First-principles data

CaLaPd₄Ga₂, film with its surfaces parallel to the (112̄0) planes, about 9 Å thick by DFT (PBEsol) -> lattice parameter a 7.557 Å, unit-cell parameter b 9.391 Å, mean distance to the closest neighbouring atom 2.639 Å, geometric thickness (center to center of the outermost atoms) 6.832 Å
MnNiS₄, As substitutional on S (As_S) (next to 1 Mn and 2 Ni) in a sheet, 1 in 24 by r2SCAN meta-GGA (remark: doubtful: the moment doesn't fit the electron count, so bands are partly filled on this k-mesh) -> total spin magnetic moment of the cell 17.32 Bohr magnetons, maximum spin magnetic moment on a single atom 3.089 Bohr magnetons
Ti₃PN [No. 63] by DFT (PBEsol) -> volume per atom 12 Å3/atom
InAuAs2 [C2/m] by r2SCAN meta-GGA -> enthalpy of formation -0.2 eV/atom
Sr₂FeNbO₆ [No. 14] by SCAN+rVV10 (remark: not the ground state) -> maximum spin magnetic moment on a single atom 4.137 Bohr magnetons
NbMnAs [No. 189] by PET-OMat-S (machine-learned potential) (remark: not the ground state) -> B0 133 GPa
ceria (CeO2) [Fm-3m], (111) surface, 15.6 Å film by HSE06 hybrid DFT -> theoretical bandgap 3.6 eV; vs measured: bulk CeO2 (fluorite, Fm-3m): band gap 3.2 eV (single crystal, UV-visible absorption)
W2MoReS8 [Imm2] by DFT-LDA -> N(E) within ~0.4 eV of EF 0.249 states/eV per atom
ZrMoWO8 [Cm] by evGW0@r2SCAN -> onset of the high-absorption region (α ≥ 10/μm) 5.351 eV, reflectivity at 589 nm 11.19 %, n(589 nm) 2.006, absorption index k at 589 nm 0.000, n(193 nm) 2.648, absorption index k at 193 nm 1.018
MgAu₂Sn(110) slab [No. 225], 9.5 Å film by r2SCAN+SOC -> work function φ 4.4 eV
MnAl [No. 221], Ni substitutional on Mn (Ni_Mn), 1 in 16 by DFT-LDA -> N(E) within ~0.4 eV of EF 1.100 states/eV per atom, spin polarization near the Fermi level -60.31 %, total spin magnetic moment of the cell 27.86 Bohr magnetons, maximum spin magnetic moment on a single atom 2.242 Bohr magnetons
Zr₅Ga₃, film with its surfaces parallel to the (101) planes, about 7 Å thick, with In for the outermost Ga by DFT-LDA -> work function φ 4.1 eV
wolframite-type ScTaO₄ [No. 13], K substitutional on Sc (K_Sc), 1 in 8 by r2SCAN+rVV10 -> total spin magnetic moment of the cell 2 Bohr magnetons, maximum spin magnetic moment on a single atom 0.478 Bohr magnetons
LaPdGa₂Si [No. 5], In substitutional on Si (In_Si), 1 in 5 by HSE06 hybrid DFT -> substitution energy E_sub 0.4 eV
MnCoSe₂ [No. 115], free-standing 2D crystal, 3 layers by rVV10 (remark: doubtful) -> energy of cleavage 0.5 J/m2
Ca₂HfPt₇P₃ [No. 22], Pd substitutional on Pt (Pd_Pt) (site 2 of 4), 1 in 14 by TM -> N(E) within ~0.4 eV of EF 0.336 states/eV per atom